Calculated properties

Al$_{2}$HfRu in No. 216 (on the lattice of TiRuAl2) was studied in HSE06, where its calculated smallest direct gap equals 0.748 eV.
Within WC, BiLi$_{2}$ScTe$_{4}$ in No. 10 is found to have a calculated smallest direct gap of 1.301 eV.
Within HSE06, BeCdHgSe3 in Cm is found to have a calculated smallest direct gap of 1.441 eV.
Within MS-PBEl, Ba$_{2}$CdO$_{6}$W in No. 87 (at 6 GPa) is found to have a calculated smallest direct gap of 3.590 eV.
MgTe in No. 216 (+1.6% biaxial strain in the (001) plane, other dimensions held) was studied in mBJ, where its calculated smallest direct gap equals 3.306 eV. In the lab, unstrained MgTe (F-43m) shows a band gap of 3.6 eV.
Ba$_{2}$MgO$_{6}$Se in No. 225 was studied in HSE06, where its calculated smallest direct gap equals 2.887 eV, its shear modulus (Hill average) equals 77.24 GPa, its Young's modulus (Hill average) equals 193.2 GPa, its elastic constant C11 equals 190.5 GPa, its elastic constant C12 equals 98.69 GPa and its elastic constant C44 equals 109.4 GPa.
Within HSE06, Al$_{2}$GeMgN$_{4}$ in No. 121 is found to have a calculated smallest direct gap of 4.734 eV.
Within optB88-vdW, 2H-Se$_{2}$W is found to have a calculated smallest direct gap of 1.442 eV. Experiment gives it a smallest direct gap of 1.71 eV (2H, 77 K, A exciton transition energy, exciton binding not added).
Within LDA, BiIS in No. 11 (on the lattice of BiSBr) is found to have a calculated smallest direct gap of 1.569 eV. In experiments on unstrained BiIS (Pnma), the smallest direct gap is 1.63 eV (room-temperature photoluminescence peak).
Within DD-r²SCANH, MgCd2S3 in I-4m2 (+1.5% uniaxial strain along [001]) is found to have a calculated smallest direct gap of 3.272 eV.
Within HSE06, I$_{2}$RbTl in No. 160 is found to have a calculated smallest direct gap of 3.685 eV.
GeS$_{3}$Zn in No. 148 was studied in HSE06, where its calculated smallest direct gap equals 2.064 eV.
Within DD-RSH-CAM, As$_{2}$GeS$_{4}$ in No. 166 is found to have a calculated smallest direct gap of 0.993 eV.
Within HSE06, Mg4SeTe3 in I-42m (+1.6% biaxial strain in the (001) plane, other dimensions held) is found to have a calculated smallest direct gap of 2.948 eV.
Within r2SCAN, Sr2TiSnO6 in C2/m is found to have a calculated smallest direct gap of 3.570 eV.
Within evGW@r²SCAN, Al$_{4}$As$_{3}$Bi in No. 215 (on the lattice of Ga4As3Bi) is found to have a calculated smallest direct gap of 1.276 eV.
CaNb2O6 in C2/m was studied in DD-PBE0+SOC, where its calculated smallest direct gap equals 6.072 eV.
Within HSE06, GaAl3PAs3 in Amm2 (+3% biaxial strain in the (001) plane, other dimensions held) is found to have a calculated smallest direct gap of 1.655 eV.
BeS$_{2}$Zn in No. 26 was studied in HSE06, where its calculated smallest direct gap equals 4.482 eV and its hole mass (harmonic mean over directions) equals 0.581 m_e.
Ba2V2O7 in C2/m was studied in HSE06, where its calculated smallest direct gap equals 4.997 eV. In the lab, Ba2V2O7 (P-1) shows a band gap of 3.09 eV (powder, UV-visible absorption edge).
Within HSE06, CdMgS$_{4}$Zn$_{2}$ in No. 111 is found to have a calculated smallest direct gap of 3.198 eV.
ClF$_{4}$NO in No. 108 (at 3 GPa) was studied in DSH, where its calculated smallest direct gap equals 6.552 eV.
Ba4SeTe3 in Pmmm (at 4.5 GPa) was studied in HSE06, where its calculated smallest direct gap equals 2.127 eV.
GaO$_{8}$V$_{2}$Y in No. 82 was studied in PBEsol, where its calculated smallest direct gap equals 1.883 eV.